Calculations on In2N5Sc2Y (space group Immm, No. 71) (+1% biaxial strain parallel to (100)) with MACE-MPA-0 (machine-learned potential) yield an energy relative to the unstrained structure of 2.838 meV atom⁻¹ and an average in-plane stress (σxx + σyy)/2 (tensile > 0) of 3.511 GPa.

With r2SCAN, we obtain for double perovskite LiO6ReSr2 (space group Fm-3m, No. 225) (+3% strain along [111], no Poisson relaxation) (remark: doubtful) a hole effective mass (harmonic mean over directions) of 1.673 m_e.

With PBE+D3(BJ), we obtain for HfS6Sn2 (space group P-3m1, No. 164) (-3% biaxial strain parallel to (0001)) a volume per atom of 21.3 Å^3/atom.

With MACE-MPA-0 (machine-learned potential), we obtain for KRu2S6 (space group Fd-3m, No. 227) a volume per atom of 22.2 Å^3/atom.

With PBE, we obtain for CaRuO3 (space group I4/mcm) a volume per atom of 11.7 Å^3/atom. As measured, CaRuO3 (Pnma) has a volume of 11.29 Å³/atom (diffraction).

Calculations on B2Co3Ni (space group Fmm2, No. 42) with PBE yield an a of 4.197 Å, a b-axis length of 7.059 Å, a c of 7.026 Å, a density ρ of 8.203 g/cc, an average nearest-neighbor distance ⟨dNN⟩ of 2.120 Å and a minimum first-shell coordination distance d_min of Co of 2.128 Å.

With rigid-ion Morse (force field), we obtain for alpha-Al2O3 (space group R-3c) a volume per atom of 8.3 Å^3/atom. When Al2O3 (R-3c) is measured, the volume is 8.50 Å³/atom (diffraction).

With PBE+D3(BJ), we obtain for S4Se2Sn2Ti (space group P-3m1, No. 164) (-0.8% biaxial strain parallel to (0001)) a strain along the (0001) plane normal of 0.577 %.

Calculations on wurtzite aluminum antimonide (space group P6_3mc, No. 186) (biaxially strained by +1.5% in the (0001) plane, cell otherwise fixed) with r2SCAN+D3(BJ) yield a computed direct gap Eg,dir of 1.214 eV. Measurements on unstrained AlSb (zincblende, F-43m) find a smallest direct gap of 2.3 eV (0 K, at zone centre).

Calculations on ordered Hf0.5Ti0.5S2 (space group Cmmm, No. 65) with MACE-MPA-0 (machine-learned potential) yield a volume per atom of 21.1 Å^3/atom.

Calculations on CrO6Te (space group P4mm, No. 99) (P = 10 GPa) with WC (remark: doubtful: the gap is so narrow that the bands may be crossed or inverted) yield a computed direct gap Eg,dir of 0.105 eV.

Calculations on sodium sulfate-III with PBE yield an electron band mass of 0.52 m_e.

Calculations on bromine trifluoride (BrF3) (space group Cmc2_1, No. 36) (+1% uniaxial deformation along [001]) with LDA yield a hole effective mass (harmonic mean over directions) of 1.895 m_e.

Calculations on CdGe2MgO4 (space group P4mm, No. 99) with rev-vdW-DF2 yield a density ρ of 4.794 g/cc, an average nearest-neighbor distance ⟨dNN⟩ of 2.063 Å, an a of 3.778 Å, a c of 8.398 Å and a mean distance between the germanium site and the 4 closest atoms of 2.081 Å.

With LDA, we obtain for CGePbSi (space group P3m1, No. 156) (remark: doubtful: it includes the strain energy of another functional's geometry) a formation energy from the elements of 0.78 eV atom⁻¹.

Calculations on TiRuO3 (space group R3c) with MACE-MPA-0 (machine-learned potential) yield a minimum optical phonon frequency ω_min at the Γ point (imaginary modes negative) of -97.59 cm^-1.